Simulation summary

DFT-LDA gives a sheet of PbSnSe2Te (R3m) (3 layers) (remark: doubtful) a workfunction of 5.22 eV. In the lab, CoTiO3 (R-3) shows an ordered moment of 3.08 μB (for Co, at 1.5 K, by neutron diffraction, on a powder). optB88-vdW+U predicts that ilmenite CoTiO3 has a maximum atom-resolved spin moment of 2.706 μB. PET-OMat-S (machine-learned potential) gives a SnGeSi(100) slab (Imm2, #44) (8.3 Å film, hydrogen-capped) a γ (relative to bulk and molecular H2) of 0.188 J/m2. DFT-LDA gives a 2D form of 1T-HfS2 (P-3m1, #164) (2 layers) an electron affinity (EA) of 5.47 eV. DFT (PBE) gives the (010) surface of Si3GeC2 (Cc) (10.1 Å film) (remark: doubtful: the gap is so narrow that the bands may be crossed or inverted) a theoretical direct gap Eg,dir of 0.568 eV. PBE+D4 gives a CdZnO2(11-20) slab (P3m1, #156) (6.9 Å film) an ionization potential (IP) of 5.84 eV. Measurements on NbN (P-6m2) find a volume of 10.44 Å³/atom (diffraction). r2SCAN+rVV10 predicts that WC-type NbN (P-6m2) has an average volume per atom of 10.8 Å³/atom. r2SCAN meta-GGA predicts that Mg3Cd2Be2ZnS8 (P2, #3) has an electron effective mass of 0.26 m_0. DFT (PBEsol) predicts that the (100) surface of NbMoAs4 (C2/m) (12.6 Å film) has a DOS near EF (about ±0.2 eV) of 0.449 states/eV per atom. In the lab, SnO (P4/nmm) shows a formation enthalpy of -68.4 kcal/mol (single crystal, 298 K). r2SCAN+D3(BJ) gives alpha-SnO (remark: doubtful: it includes the strain energy of another functional's geometry) a heat of formation of -1.42 eV/atom. DFT (PBE) predicts that S substituting for N in Al6C3N2 (R-3m) (1 in 6) has a length of lattice vector a of 3.309 Å, a c of 41.05 Å, an average of the 4 shortest interatomic distances from the doping site of 2.332 Å and a change in average atomic volume of 3.430 %. MACE-MPA-0 (machine-learned potential) predicts that CdAl2HfO6 (P-3m1) has a Hill-averaged shear modulus GH of 58.82 GPa, an E_VRH of 157.5 GPa, an elastic stiffness coefficient c11 of 205.6 GPa, an elastic stiffness coefficient c12 of 116.4 GPa, an elastic stiffness coefficient c13 of 139.7 GPa and an elastic stiffness coefficient c33 of 298.8 GPa. In the lab, bulk TaNO (P21/c) shows a band gap of 2.4 eV (powder, metal-loaded photocatalyst). HSE06@PBE predicts that the (010) surface of beta-TaNO (P21/c) (10.1 Å film) has a theoretical band gap of 1.75 eV. Experimentally, CaSnO3 (Pnma) has a shear modulus of 88 GPa (powder, ultrasonic interferometry). DFT (PBEsol) predicts that ilmenite-type CaSnO3 has a Hill-averaged shear modulus GH of 56.77 GPa, an E_VRH of 147.2 GPa, an elastic stiffness coefficient c11 of 226.8 GPa, an elastic stiffness coefficient c12 of 108.7 GPa, an elastic stiffness coefficient c13 of 69.49 GPa and an elastic stiffness coefficient c33 of 163.9 GPa. PBE0 gives Cl_{O} in tetragonal scheelite BiVO4 (6.25% Cl) (remark: doubtful) a theoretical largest Eg near the Fermi energy of 3.305 eV. LAK gives FeMo2Ni2 (C2/m, #12) (remark: not the ground state) a DOS near EF (about ±0.4 eV) of 0.731 states/eV per atom, a spin polarization near the Fermi level of -11.32 % and a maximum atom-resolved spin moment of 2.855 μB. DFT (PBE) gives Mn2SiGe (P21) a DOS near EF (about ±0.2 eV) of 0.688 states/eV per atom, a spin polarization near the Fermi level of -42.96 % and a maximum atom-resolved spin moment of 1.123 μB. In experiments on bulk Al2O3 (θ, C2/m), the band gap is 7.4 eV. DFT (PBEsol) gives a theta-Al2O3(110) slab (8.5 Å film) a theoretical band gap of 3.36 eV. DFT (PBEsol) predicts that a Ba2CuO3(001) slab (Immm, #71) (19.5 Å film) has an E_surf of 0.47 J/m2. DFT (PBE) predicts that neutral Va_{Ta} in anti-CdI2-type CTa2 (27-atom cell) has a DOS near EF (about ±0.4 eV) of 0.431 states/eV per atom. As measured, SnS2 (P-3m1) has an electron affinity of 4.16 eV (single crystal, 300 K, slight surface contamination, possible band bending, XPS and IPES). r2SCAN+D3(BJ) predicts that a sheet of 4H-SnS2 (P63mc) (3 layers) has an electron affinity (EA) of 5.33 eV. PBE+D3(BJ) predicts that a Sr2CuO4(001) slab (I4/mmm, #139) (6.2 Å film) has a workfunction of 3.72 eV. r2SCAN meta-GGA predicts that Hf2ZrSnTi4O16 (C2, #5) has an average volume per atom of 10.7 Å³/atom. MACE-MPA-0 (machine-learned potential) predicts that Zr3ScInGa (P3m1, #156) has an average volume per atom of 21.4 Å³/atom. rev-vdW-DF2 gives GeSb2Se2Te2 (R3m, #160) an average volume per atom of 28.5 Å³/atom. DFT (PBE) gives a neutral Sn vacancy in Na2CoSnO4 (C2/m) (32-atom cell, from the pure elements) (remark: doubtful) an energy of formation of 3.77 eV. vdW-DF-cx gives Li2NbBiO6 (R-3, #148) (remark: doubtful: it includes the strain energy of another functional's geometry) a heat of formation of -1.96 eV/atom. DFT (PBE) predicts that Ga8PAs7 (Cm, #8) has an average volume per atom of 23.4 Å³/atom. PET-OMat-S+D3(BJ) (machine-learned potential) gives Si substituting for Ga (site 2 of 2) in MgGa2GeN4 (I-4) (1 in 10) a substitutional energy of -1.58 eV. DFT (PBEsol) predicts that Sb_{Cd} in a sheet of CdCl2 (8.33% Sb) has an electron affinity (EA) of 3.91 eV. In the lab, Au (Fm-3m) shows a mean surface energy of 1.35 J/m² (solid-vapor interface). PBE+D3 predicts that the (111) surface of Au (Im-3m) (17.8 Å film) (remark: doubtful: it includes the strain energy of another functional's geometry) has an E_surf of 1.63 J/m2. r2SCAN meta-GGA gives an Al3NPAs(11-20) slab (P3m1, #156) (5.5 Å film) a theoretical band gap of 0.98 eV.